Calculated properties

When Mn3FeCo2Ni2 (C222) is calculated with PET-OMat-S (machine-learned potential), the formation energy is 0.02 eV/atom.
When Hg2Te2Se3S (Cm, no. 8) is calculated with r²SCAN+D3(BJ) (remark: without LO-TO splitting), the highest zone-center phonon is 306 cm-1.
In the lab, unstrained Ge3N4 (Fd-3m) shows a highest zone-centre phonon of 856 cm⁻¹ (powder, Raman spectroscopy). We ran r2SCAN on gamma-germanium(IV) nitride (Fd-3m, no. 227) (uniaxial [111] strain of +3%) (remark: without LO-TO splitting) and found that its highest zone-center phonon is 826 cm-1.
We ran PBEsol on Ti2ZrNi (P4/mmm) and found that its lowest optical phonon at the zone centre (negative if imaginary) is 131.1 cm⁻¹, its resistivity from phonons at 300 K (in the basal plane) is 43.09 μΩ cm, its resistivity from phonons at 300 K (along c) is 56.22 μΩ cm, its electron-phonon coupling constant λ is 0.676 and its electrons' mean free path at 300 K is 2.810 nm.
When ZnAgCuSiSTe3 (P1, no. 1) is calculated with HSE06, the calculated band gap is 1.15 eV.
We ran PET-MAD-S 1.6 (machine-learned potential) on Ta2TiCo9 (P-3m1) (-1.5% biaxial strain in the (0001) plane) and found that its lowest optical phonon at the zone centre (negative if imaginary) is 114.2 cm⁻¹.
We ran PBEsol on Sc2O2Se (P-3m1, no. 164) and found that its formation energy is -3.02 eV/atom.
When In2AgPSe2 (I-4m2, no. 119) (under biaxial strain of +1% in the (001) plane, other dimensions fixed) is calculated with optPBE-vdW, the energy relative to the unstrained cell is 1.672 meV/atom and the mean in-plane stress, positive in tension is 0.959 GPa.
We ran r²SCANh on SnHgLi2SSe3 (Cm, no. 8) and found that its calculated band gap is 1.89 eV.
When the magnesium cadmium tungsten nitride MgCd2WN4 (I-42m, no. 121) is calculated with GLLB-SC, the calculated band gap is 2.42 eV.
When AlSiCN (P3m1, no. 156) is calculated with r2SCAN (remark: without LO-TO splitting), the highest zone-center phonon is 802 cm-1.
We ran r²SCAN+D3(BJ) on Ir2CuAl intermetallic (Fm-3m, no. 225) and found that its density of states within about 0.2 eV of the Fermi level is 0.888 states/eV per atom and its mean Fermi velocity is 4.090 10⁵ m/s.